Computed values

DFT (r2SCAN) run on K4BaSi3O9 (Ama2) finished: atomic volume = 16 Å3/atom
DFT (r2SCAN) run on americium(III) chloride (P63/m) finished: atomic volume = 25 Å3/atom; vs expt.: volume = 24.86 Å³/atom (diffraction)
DFT (r2SCAN) run on TiBi2 (Fddd) finished: atomic volume = 24 Å3/atom
DFT (r2SCAN) run on KBaTeBr (R3m) finished: atomic volume = 41 Å3/atom
DFT (PBEsol) run on Cu2Zn10H (P-3m1) finished: atomic volume = 13 Å3/atom
r²SCAN+rVV10 run on Hf(SO4)2·4H2O (Fddd) finished: atomic volume = 9 Å3/atom; vs expt.: volume = 8.96 Å³/atom (100 K, diffraction)
DFT (r2SCAN) run on LiZrTe2 (P-3m1) finished: atomic volume = 25 Å3/atom
r²SCAN+D4 run on CICl4 (I4/mmm) finished: atomic volume = 35 Å3/atom
DFT (r2SCAN) run on CuPS (Pnma) finished: atomic volume = 17 Å3/atom
HSE06+D3 run on ordered Ta0.5Nb0.5O2Br (Pm) finished: atomic volume = 17 Å3/atom
r²SCAN+rVV10 run on La2H5 (I41/amd) finished: atomic volume = 13 Å3/atom
DFT (r2SCAN) run on Lu4S5 (I4/m) finished: atomic volume = 21 Å3/atom
DFT (r2SCAN) run on LuSF (P63/mmc) finished: atomic volume = 19 Å3/atom; vs expt.: LuSF (R-3m): volume = 18.72 Å³/atom (diffraction)
r²SCAN+D4 run on LaYO2I2 (P4mm) finished: atomic volume = 25 Å3/atom
DFT (r2SCAN) run on LiMg2Si (Fm-3m) finished: atomic volume = 18 Å3/atom
hybrid DFT (HSE06) run on In2AsSeBr (P3m1) finished: atomic volume = 30 Å3/atom